First-principles data

Task: estimate the SCAN result for cubic boron arsenide (F-43m) (+3% strain applied along the [111] axis).
Answer: hole effective mass (harmonic mean over directions) 0.239 mₑ, energy relative to the unstrained structure 12.61 meV atom⁻¹ and axial stress under uniaxial loading (tensile positive) 9.736 GPa

Task: estimate the PBE+D3(BJ) result for cubic SrCd₃O₄ (Pm-3m).
Answer: volume per atom 14.4 Å³/atom

Q: What does PBE+D3(BJ) give for tetragonal AlBAs₂ (P-4m2) ((001) plane strained biaxially by +1%)?
A: The volume per atom is 18.3 Å³/atom.

Task: estimate the DFT-PBEsol result for cubic antiperovskite MgCNi₃.
Answer: unit cell dimension a 3.772 angstrom, theoretical density 6.571 g cm⁻³ and mean NN distance 2.042 angstrom
In the lab, it shows a = 3.812 Å (powder).

Task: estimate the DFT-PBEsol result for trigonal Pt₂In₃ (P-3m1).
Answer: phonon-induced electrical resistivity parallel to the basal plane at 300 K 8.396 μΩ·cm, phonon-limited resistivity along the c axis at 300 K 15.19 μΩ·cm, dimensionless electron–phonon coupling λel-ph 0.223 and conduction-electron mean free path at 300 K 19.00 nm

Task: estimate the DFT-PBEsol result for Rh (metallic rhodium).
Answer: volume per atom 13.5 Å³/atom
Measurements on it find a volume of 13.75 Å³/atom (diffraction).

Q: What does DFT-PBEsol give for tetragonal Al₂SbP (P-4m2)?
A: The κl,avg (300 K) is 31.70 W/mK, the 300 K lattice thermal conductivity (LTC) transverse to the c axis is 35.43 W/mK, the c-axis lattice thermal conductivity at 300 K is 24.23 W/mK and the isotopically pure lattice thermal conductivity κ_pure at 300 K, averaged over x, y and z is 32.43 W/mK.

Q: What does DFT-PBE give for tetragonal AlB₂N₃ (I-4m2)?
A: The theoretical minimum direct band gap is 3.612 eV.